DFT results

At the HSE03 level, cubic MgO (110) (Fm-3m) (d_slab = 10.5 Å) shows a calculated energy gap of 3.16 eV. Measurements on bulk MgO (rock salt, Fm-3m) find a band gap of 7.83 eV.
At the PW91 level, the (100) surface of TaNO (C2/m) (18.6 Å film) shows a calculated energy gap of 2.21 eV. When bulk TaNO (C2/m) is measured, the band gap is 2.03 eV (powder, optical).